DFT results

GaIn4P5 in Imm2 by HSE => calculated lowest direct band-gap energy E_dir 1.554 eV; vs experiment: Ga0.2In0.8P (alloy, F-43m): band gap 1.54 eV (single crystal, 300 K, direct, absorption)
2H-tungsten(IV) sulfide in P63/mmc by r²SCAN => calculated lowest direct band-gap energy E_dir 1.988 eV; vs experiment: smallest direct gap 1.97 eV (spectroscopic ellipsometry)
HgCd2MgSe4 in I-42m, (001) biaxial strain, ε = -1.2% by HSE => calculated lowest direct band-gap energy E_dir 1.557 eV, strain energy 1.195 meV per atom, mean in-plane stress σ_∥ (positive = tensile) -0.567 GPa
Al5Ga2As2Sb5 in R3m, -1.2% [0001] uniaxial strain by HSE => calculated lowest direct band-gap energy E_dir 0.990 eV, strain energy 1.364 meV per atom, uniaxial normal stress (compression negative) -1.330 GPa
Ta2O5 in Pmmn, -3% uniaxial strain along [010] by HSE => calculated lowest direct band-gap energy E_dir 4.668 eV; vs experiment: unstrained Ta2O5 (Amm2): band gap 4.0 eV (powder, diffuse reflectance)
cotunnite HfO2 in Pnma, -1% uniaxial strain along [010] by HSE => calculated lowest direct band-gap energy E_dir 4.856 eV; vs experiment: unstrained HfO2 (monoclinic, P21/c): smallest direct gap 5.61 eV (powder, 300 K, diffuse reflectance)
SnHf2GeO8 in C222 by r²SCAN => calculated lowest direct band-gap energy E_dir 3.763 eV
Zn2HgBeS4 in R3m by DD-RSH-CAM+SOC => calculated lowest direct band-gap energy E_dir 2.421 eV
Mg2AgInSe4 in I-42m by TASK => calculated lowest direct band-gap energy E_dir 2.575 eV
Pb3SeTe2 in Immm, +2% biaxial strain in (001), no Poisson relaxation by LC-ωPBE => calculated lowest direct band-gap energy E_dir 4.479 eV
Sn2HfSe6 in R-3, +1.2% [11-20] uniaxial strain by r2SCAN+D3(BJ) => calculated lowest direct band-gap energy E_dir 0.735 eV
zinc monoselenide (ZnSe) in R3m by HSE => calculated lowest direct band-gap energy E_dir 2.460 eV; vs experiment: ZnSe (cubic, F-43m): band gap 2.8 eV